First-principles data

Compound; Symmetry; System; Functional; Result; experimental value
monoclinic Pt4B3; C2/c, no. 15; lattice fixed to that of Ni4B3; GGA-PBEsol; density of states within about 0.4 eV of the Fermi energy 0.215 states/eV per atom; -
rhombohedral ordered MgGe0.5Si0.5O3; R3, no. 146; -; GW (G0W0@PBE); computed smallest valence-to-conduction band gap at the same k-point 7.478 eV; -
trigonal ZnPbSe2; P3m1, no. 156; -; optB88-vdW; elastic modulus C44 -7.02 GPa; -
orthorhombic Cd3PBi; Cmme, no. 67; -; PET-OMat-S (machine-learned potential); mean atomic volume 28 Å³ per atom; -
rhombohedral GeSi2N4; R3m, no. 160; 4 GPa; r²SCAN; relative volume variation -1.306 %; -
orthorhombic Ga4Zn; Ccce, no. 68; -; GGA-PBEsol; "calculated density 6.404 g cm⁻³; mean nearest-neighbor separation 2.593 Å; lattice parameter a 5.664 Å; b-axis lattice constant 11.41 Å; unit-cell parameter c 5.526 Å; average Zn-site bond length (8 nearest neighbors) 2.616 Å"; -
cubic perovskite TiPbO3; -; Pmmm initial structure; BLYP; relative total energy (P4mm phase taken as zero) 56.12 meV/atom; -
triclinic V3RbP5O19; P1, no. 1; -; r²SCAN; net magnetization 0.0 μB per atom; -
chalcopyrite MgSiN2; -; +1% [110] uniaxial strain; GGA-PBE; computed smallest valence-to-conduction band gap at the same k-point 3.713 eV; MgSiN2 (Pna21): smallest direct gap 6.35 eV (film, optical transmittance)
hexagonal Co2Ge; -; -; DFT-LDA; computed bandgap 0.0 eV; band gap 0 eV (hexagonal, metallic, no gap)
B1 HfC; -; -; LAK; density of states within about 0.2 eV of the Fermi energy 0.108 states/eV per atom; -
cubic ordered Al0.75In0.25As; P-43m, no. 215; -1% [110] uniaxial strain; PBE+D3; mean atomic volume 24 Å³ per atom; -